Task: estimate the PBEsol result for intermetallic Li2CdPb (Fm-3m).
Answer: lowest zone-center optical phonon frequency (negative if imaginary) 73.52 cm^-1

Task: estimate the RPBE result for ZrN (Fm-3m) (on the lattice of TiN) (remark: without LO-TO splitting).
Answer: highest Γ-point phonon frequency 694 cm^-1

Task: estimate the SevenNet-l3i5 (machine-learned potential) result for the tantalum chromium carbide TaCrC2 (R-3m).
Answer: E_form -0.23 eV/atom

Task: estimate the r²SCAN result for Cd2SSe (I212121).
Answer: electron effective mass m* 0.12 m0

Measurements on MoO3 (orthorhombic alpha-MoO3, Pnma) find a band gap of 3.2 eV.
Q: What does HSE06@PBE give for β′-molybdenum trioxide?
A: The calculated energy gap is 3.19 eV.

Q: What does PBEsol give for intermetallic K4PtPd (R-3m)?
A: The V/N is 36.1 Å3/atom.

Task: estimate the PBEsol result for the copper zinc sulfide CuZnS2 (P3m1) (+3% (0001) biaxial strain).
Answer: lowest zone-center optical phonon frequency (negative if imaginary) 67.29 cm^-1

Q: What does PBEsol give for PbSrTi2O6 (P4mm) (-1.5% uniaxial strain along [110]) (remark: doubtful)?
A: The hole effective mass mh* harmonically averaged over directions is 1.465 m0.

Q: What does GFN1-xTB (tight binding) give for Al2PAs (R3m) (-2% biaxial strain in the (0001) plane)?
A: The V/N is 20.9 Å3/atom.

Q: What does PBE give for Mn2OSe (R-3m) (P = 15 GPa)?
A: The net spin moment is 1.85 μB/atom.

Task: estimate the PW91 result for WZ gallium arsenide.
Answer: lowest zone-center optical phonon frequency (negative if imaginary) 55.88 cm^-1

Task: estimate the PBEsol result for Ge2ZrHfO6 (P4/mmm) (on the lattice of Ge2ZrTiO6).
Answer: average distance from each atom to its closest neighbor 2.146 Å and mean bond length between the Hf site and its 6 nearest neighbours 1.985 Å

Q: What does PBE+U give for the lanthanum gadolinium vanadium oxide LaGdV2O6 (P4/mmm) (P = 4 GPa) (remark: not the ground state; doubtful)?
A: The density of states within about 0.2 eV of the Fermi energy is 0.618 states/eV per atom and the near-EF spin polarization is 51.37 %.

Q: What does GFN1-xTB (tight binding) give for Co4GeSi3 (R3) (P = 3 GPa)?
A: The V/N is 11.4 Å3/atom.

Q: What does GFN1-xTB (tight binding) give for the molybdenum rhenium sulfide Mo3ReS8 (Imm2) (remark: doubtful: it relaxed to a cell whose proportions differ from the given one's by over 8%; without LO-TO splitting)?
A: The highest Γ-point phonon frequency is 402 cm^-1.

Q: What does PBE give for a freestanding sheet of antimony trisulfide (εxx = +4.8%, other strain components zero, x ∥ shortest lattice vector)?
A: The CBM depth below vacuum is 5.58 eV.

Task: estimate the SevenNet-l3i5 (machine-learned potential) result for LuScSi2O7 (C2) (-1.5% [100] uniaxial strain).
Answer: E_strained − E_unstrained 1.917 meV per atom and uniaxial normal stress (compression negative) -3.297 GPa

Task: estimate the PBEsol result for V2Co3Cu3 (C2/m) (-3% uniaxial strain along [001]).
Answer: longest Co–neighbour distance in the first coordination sphere 2.627 Å

Task: estimate the r²SCAN result for SiGeO4 (P21/c) (+2.25% equibiaxial strain in (001), other strain components zero).
Answer: hole effective mass mh* harmonically averaged over directions 1.350 m0, E_strained − E_unstrained 14.95 meV per atom and direction-averaged in-plane stress σip (positive for tension) 12.41 GPa

Task: estimate the MACE-MPA-0 (machine-learned potential) result for Zr2TiSiO8 (Cmm2) (remark: without LO-TO splitting).
Answer: highest Γ-point phonon frequency 787 cm^-1

Q: What does rVV10 give for Ge2V2Te5 (P-3m1) (+4.5% [1-100]/[11-20] shear strain)?
A: The net spin moment is 0.45 μB/atom.

When unstrained SrSe (Fm-3m) is measured, the band gap is 3.81 eV (single crystal, optical spectra).
Task: estimate the HSE06@PBE result for SrSe (Fm-3m) (on the lattice of CaSe).
Answer: calculated energy gap 2.74 eV

Task: estimate the HSE06 result for a freestanding sheet of titanium tin sulfide TiSnS4.
Answer: CBM depth below vacuum 6.08 eV

Task: estimate the LDA result for ZnIn2P2I2 (R3m) (same cell size and shape as ZnIn2P2Br2).
Answer: density of states within about 0.4 eV of the Fermi energy 0.277 states/eV per atom

Q: What does WC give for the yttrium chromium germanide YCrGe3 (P63/mmc)?
A: The calculated energy gap is 0.00 eV.

Q: What does r²SCAN give for the sodium titanium vanadium fluoride Na6Ti2VF18 (P-3m1)?
A: The net spin moment is 0.04 μB/atom.

Q: What does PBE give for NaCu3OS (R3m) (remark: doubtful)?
A: The hole effective mass mh* harmonically averaged over directions is 1.133 m0.

Task: estimate the PBE0@PBE result for TlSbI4 (Cmmm).
Answer: calculated minimum direct band gap 1.752 eV

Q: What does LDA give for cubic potassium cadmium fluoride?
A: The calculated energy gap is 2.74 eV.

Q: What does PBEsol give for Li2HCl (R-3m)?
A: The V/N is 12.7 Å3/atom.

Task: estimate the PBEsol result for GeSi14C (P3m1) (+1.6% [11-20] uniaxial strain).
Answer: mean lateral strain ε_lat -0.377 %

Task: estimate the LDA result for Pd6GeSi2 (P-62m) (ε = +1.5% along [11-20], all other strain components zero).
Answer: density of states within about 0.2 eV of the Fermi energy 0.233 states/eV per atom